Simulation summary

| Compound | Symmetry | System | Method | Remark | Result | expt. |
|---|---|---|---|---|---|---|
| HfNi6Al | P4/mmm | - | r2SCAN+SOC | - | volume per atom 11.7 Å3/atom | - |
| Al3SbS4Se2 | Cm | - | LAK | doubtful: it includes the strain energy of another functional's geometry | formation energy -0.87 eV atom⁻¹ | - |
| AuAlS2 | I-42d | - | PET-OMat-S+D3(BJ) (machine-learned potential) | - | lowest zone-center optical phonon frequency (negative if imaginary) -34.12 1/cm | - |
| D022 MoNi3 | - | - | r²SCAN | - | electronic DOS in a window of about ±0.2 eV centered on the Fermi energy 0.714 states/eV per atom; Fermi velocity averaged over the Fermi surface 3.229 10⁵ m/s; polarization-averaged intraband plasma energy 4.546 eV; ω_p (basal plane) 5.276 eV; ρ × λ (directional average) 8.741 10⁻¹⁶ Ω m²; resistivity–mean free path product in the basal plane 6.549 10⁻¹⁶ Ω m² | - |
| ScInN2 | P3m1 | at 4 GPa | LDA | - | calculated E_g 1.67 eV | - |
| Ta2WTiC4 | Amm2 | - | PBEsol | - | lowest zone-center optical phonon frequency (negative if imaginary) 72.89 1/cm; λ 0.747; electronic MFP λ_e (T = 300 K) 2.366 nm | - |
| Sr3BaS4 | Pm-3m | - | DD-RSH-CAM | - | calculated minimum direct energy gap 4.089 eV | - |
| KRb3Mg4Bi4 | I4mm | - | PBEsol0 | - | S-wave velocity of the polycrystalline material 1.651 km s⁻¹; Debye temperature from elastic constants 167.8 K | - |
| TiNb2CN2 | P3m1 | - | HSE06 | - | compression modulus 303 GPa | - |
| LaGa2 | P6/mmm | - | PBEsol | - | formation energy -0.72 eV atom⁻¹ | formation enthalpy -208 kJ/mol (give or take 0.025, by direct synthesis calorimetry) |
| TaB2 | Pmmn | - | r2SCAN+SOC | - | volume per atom 10.4 Å3/atom | TaB2 (P6/mmm): volume 8.81 Å³/atom (diffraction) |
| B-type Y2O3 | - | +2.25% uniaxial strain along [100] | HSE06 | - | lowest zone-center optical phonon frequency (negative if imaginary) 93.21 1/cm | - |